Computed values

We ran GGA-PBEsol on ordered TiGe0.5Si1.5 (#5) and found that its electronic density of states near the Fermi level (within about 0.4 eV) is 0.360 states/eV per atom.
We ran MACE-MPA-0+D3(BJ) (machine-learned potential) on P substituting for S (site 2 of 4) in W3MoS8 (P-6m2) (1 in 24) and found that its substitutional energy is 1.56 eV.
We ran r2SCAN meta-GGA on HZn2PO5 (P-1) and found that its unit-cell edge length a is 5.534 Å, its cell length b is 5.688 Å, its lattice constant c is 6.478 Å, its D_calc is 4.154 g/cc, its avg. NN distance r_NN is 1.510 Å and its mean interatomic distance between phosphorus and its 4 nearest neighbouring atoms is 1.542 Å. Experiment gives it a = 5.554, b = 5.699, c = 6.473 Å (powder X-ray diffraction, on the paper's own axes) and a density of 4.12 g/cm³ (tarbuttite, measured specific gravity).
When S on the Br site in KRbBrI (#160) (1 of 7 replaced) is calculated with vdW-DF-C09, the calculated widest band gap in the vicinity of the Fermi level is 3.717 eV and the calculated HOMO-LUMO gap is 0.096 eV.
We ran GGA-PBEsol on hexagonal WN (11-20) (#187) (d_slab = 5.7 Å) and found that its vacuum work function is 4.54 eV. Experiment gives WN (phase not stated) a work function of 5 eV (capacitor top electrode material).
When ZnBaPF (100) (#129) (d_slab = 8.3 Å) is calculated with vdW-DF2, the surface formation energy is 0.70 J m⁻².
When bcc Fe (001) (#229) (d_slab = 21.3 Å) is calculated with GGA-PBE, the vacuum work function is 3.93 eV. Experiment gives it a work function of 4.68 eV (bcc, single crystal, (001) face).
When H4NBr phase IV (110) (d_slab = 14.0 Å) is calculated with PBE+D3(BJ), the ionization potential is 5.54 eV.
When a neutral vacancy on the As sublattice in chalcopyrite ZnGeAs2 (cell size N_atoms = 32) is calculated with GGA-PBE (remark: doubtful: the moment doesn't fit the electron count, so bands are partly filled on this k-mesh), the calculated HOMO-LUMO gap is 0.000 eV.
We ran DFT-LDA on Nb2Y3La3O14 (#5) and found that its V/N is 13.2 Å³/atom.
When ordered InP0.2As0.8 (#8) is calculated with GFN1-xTB (tight binding), the B_0 is 55 GPa.
When SnFe3 (#225) is calculated with SCAN, the electronic density of states near the Fermi level (within about 0.2 eV) is 0.840 states/eV per atom, the average Fermi velocity is 3.363 10⁵ m/s, the degree of spin polarisation around E_F is -57.32 % and the largest local magnetic moment (spin contribution) is 2.673 μB. In experiments on SnFe3 (P63/mmc), the ordered moment is 2.27 μB (single crystal, for Fe, 2 K, SQUID saturation magnetisation per Fe).
We ran GGA-PBEsol on ordered W0.5Mo0.5 (#47) and found that its electronic density of states near the Fermi level (within about 0.4 eV) is 0.542 states/eV per atom.
We ran HSE06 hybrid DFT on CdZnSnO4 (Pmma) and found that its calculated band gap is 2.04 eV.
We ran GGA-PBEsol on a neutral F interstitial in SrAgAs (P63/mmc) (24-atom cell, from the pure elements) (remark: doubtful: it includes the strain energy of another functional's geometry) and found that its formation energy E_f is -3.55 eV.
When Cu2NF (#115) is calculated with RPBE+D3, the electronic density of states near the Fermi level (within about 0.4 eV) is 0.360 states/eV per atom.
We ran HSE03 on the (100) surface of Sr2GaTaO6 (I4/m) (8.3 Å film) and found that its EA is 2.41 eV.
We ran DFT-LDA on Ga on the Si site in MoSi (#198) (12.5% Ga substitution) (remark: doubtful: the average over energy may be far from the value at the Fermi level itself, and can even change the other way) and found that its electronic density of states near the Fermi level (within about 0.4 eV) is 0.638 states/eV per atom.
When P on the Si site (site 7 of 8) in GeSi2 (#156) (12.5% P substitution) is calculated with PBE0 (remark: doubtful: the step to a band edge, which was taken from another method's bands, may not hold here), the calculated HOMO-LUMO gap is 0.000 eV.
When a sheet of Sn3SSe5 (#146) (number of layers: 1) is calculated with PBE+D3(BJ), the CBM effective mass is 0.33 m_e.
When a neutral Ta antisite on the Nb site in ordered Ta0.75Nb0.25 (#225) (32-atom cell, Ta-rich growth conditions) is calculated with PET-OMat-S (machine-learned potential), the formation energy E_f is -0.02 eV.
We ran DFT-LDA on ordered NiGe0.5Si0.5 (001) (#11) (d_slab = 11.5 Å) and found that its vacuum work function is 4.70 eV.
When AlIrRuTi (#99) is calculated with DFT-LDA, the calculated band gap is 0.00 eV.
When Pd3Ti2 (001) (#63) (d_slab = 9.3 Å) is calculated with rev-vdW-DF2 (remark: doubtful: it includes the strain energy of another functional's geometry), the surface formation energy is 1.84 J m⁻².